DFT results

trigonal BaMg$_{2}$Sb$_{2}$ (P-3m1), lattice fixed to that of BaMg$_{2}$Bi$_{2}$ by PET-OMAD-S (machine-learned potential) → elastic constant C$_{44}$ 23.43 GPa, Hill-averaged Poisson ratio 0.205, longitudinal sound velocity v$_{l}$ (polycrystalline) 3.674 km/s, polycrystalline transverse sound velocity 2.237 km/s, θ$_{D}$ from elastic constants 228.4 K
ScAlN2 (R-3m) by PET-OMAD-S (machine-learned potential) → elastic constant C$_{44}$ 129.4 GPa, Hill-averaged Poisson ratio 0.232, longitudinal sound velocity v$_{l}$ (polycrystalline) 9.950 km/s, polycrystalline transverse sound velocity 5.881 km/s, θ$_{D}$ from elastic constants 908.6 K
tetragonal AgMo$_{3}$ (P4/mmm) by PET-OMat-S (machine-learned potential) → elastic constant C$_{44}$ 92.74 GPa, Hill-averaged Poisson ratio 0.346, longitudinal sound velocity v$_{l}$ (polycrystalline) 4.831 km/s, polycrystalline transverse sound velocity 2.343 km/s, θ$_{D}$ from elastic constants 308.1 K
Al by PBEsol → elastic constant C$_{44}$ 39.52 GPa, intraband plasma frequency ω$_{p}$ (isotropic average) 12.45 eV, ρ × λ (directional average) 5.008 10⁻¹⁶ Ω m², Hill-averaged Poisson ratio 0.314, longitudinal sound velocity v$_{l}$ (polycrystalline) 6.845 km/s, polycrystalline transverse sound velocity 3.567 km/s; vs observed: C44 = 28.4 GPa (cubic, single crystal), plasma energy = 14.76 eV (Drude fit to measurements, epsilon infinity taken as 1), product of resistivity and mean free path = 7.6 10⁻¹⁶ Ω m² (single crystal, by Fuchs' model, residual resistivity against thickness), Poisson's ratio = 0.355 (polycrystal, rolled), longitudinal speed of sound = 6374 m/s (293 K), transverse speed of sound = 3.13 km/s
trigonal TaNbC (P3m1) by SevenNet-l3i5 (machine-learned potential) → elastic constant C$_{44}$ 75.73 GPa, Hill-averaged Poisson ratio 0.332, longitudinal sound velocity v$_{l}$ (polycrystalline) 5.638 km/s, polycrystalline transverse sound velocity 2.830 km/s, θ$_{D}$ from elastic constants 390.3 K
Ga2YN3 (I-4m2) by PET-OMAD-S (machine-learned potential) → elastic constant C$_{44}$ 13.10 GPa, Hill-averaged Poisson ratio 0.399, longitudinal sound velocity v$_{l}$ (polycrystalline) 5.828 km/s, polycrystalline transverse sound velocity 2.390 km/s, θ$_{D}$ from elastic constants 339.6 K
fluorite-type PtGa$_{2}$ (Fm-3m), lattice fixed to that of AuGa$_{2}$ by revPBE → elastic constant C$_{44}$ 26.76 GPa, Hill-averaged Poisson ratio 0.321, longitudinal sound velocity v$_{l}$ (polycrystalline) 3.079 km/s, polycrystalline transverse sound velocity 1.580 km/s, θ$_{D}$ from elastic constants 192.1 K
alpha-GeTe, under 3 GPa by PET-OMAD-S (machine-learned potential) → elastic constant C$_{44}$ 51.35 GPa, Hill-averaged Poisson ratio 0.267, longitudinal sound velocity v$_{l}$ (polycrystalline) 3.694 km/s, polycrystalline transverse sound velocity 2.082 km/s, θ$_{D}$ from elastic constants 237.7 K; vs observed: GeTe (R3m) at ambient pressure: Poisson's ratio = 0.27 (resonant ultrasound spectroscopy at room temperature), longitudinal speed of sound = 3437 m/s, transverse speed of sound = 1.74 km/s (polycrystal, 300 K, resonant ultrasound); GeTe (trigonal, distorted NaCl, R3m) at ambient pressure: Debye temperature = 205 K (calorimetric, 3-D Debye fit to heat capacity, 50 K to room temperature)